Simulation summary

formula, space group, theory, formation enthalpy [eV per atom], experimental value
TlHg2I, "Cmcm, #63", r2SCAN+rVV10, -0.33, -
AlInCs2F6, "Fm-3m, #225", HSEsol, -3.03, -
Y6Nd6B5I49, "C2, #5", DFT (r2SCAN), -1.22, -
ordered Mg0.75Cd0.25Te, "I-42m, #121", HSE06+D3, -0.84, -
Be3Zn2MgTe6, "I-42d, #122", r2SCAN+rVV10, -0.56, -
lithium gallate, "Pmc21, #26", r2SCAN+rVV10, -2.24, -
calcium zirconium sulfide, "C2/m, #12", r2SCAN+rVV10, -2.04, -
W2BiLaO9, "P21/c, #14", DFT (r2SCAN), -2.47, -
HfY2CaRb4O8, "Cmce, #64", r2SCAN+rVV10, -2.94, -
Au20Co18Ge3, "P-3, #147", DFT (r2SCAN), 0.05, -
Sc2Cu2O5, "Pna21, #33", DFT (PBEsol), -2.23, -
α-BBO (BBO), -, DFT (r2SCAN), -2.90, -
TaSnO4, "C2/c, #15", DFT (r2SCAN), -2.52, -
W2TaKSi6N12, "P-62m, #189", DFT (r2SCAN), -1.17, -
double perovskite UMgBa2O6, -, DFT (r2SCAN), -3.31, "formation enthalpy -3245.9 kJ/mol, or -3.3641 eV/atom (perovskite type, 298.15 K, solution calorimetry)"
MoReO6, Fm-3m, DFT (r2SCAN), -1.89, -
kesterite Cu2ZnSnSe4, I-4, hybrid DFT (HSE06), -0.53, formation enthalpy -392 kJ/mol (calorimetry of direct synthesis from the elements)
V2SnLi2O6, "Pnma, #62", r2SCAN+U, -2.31, -
BiY3O6, "R-3, #148", DFT (r2SCAN), -3.15, -
Ca3In2Si3O12, Ia-3d, DFT (r2SCAN), -2.94, -
Al2InScO6, "P21/m, #11", DFT (r2SCAN), -3.05, -
Ti6Al4Na2RbN13, "P3m1, #156", r2SCAN+rVV10, -1.53, -
Cs3SbO, P-4m2, r2SCAN+rVV10, -1.02, -
In8ZnMg3S16, "P2/m, #10", DFT (r2SCAN), -0.97, -